KNd(SO4)2 (P-1): theory against experiment

Density. Measurements give 3.78 g/cm³ (triclinic, X-ray) and 3.7 g/cm³ (triclinic, pycnometry). Calculations give 4.03 g/cm³ with r2SCAN+rVV10 and 3.92 g/cm³ with DFT-r2SCAN.

Volume. In the lab it is 13.70 Å³/atom (diffraction). Calculations give 13.24 Å³/atom with DFT-r2SCAN and 12.88 Å³/atom with r2SCAN+rVV10.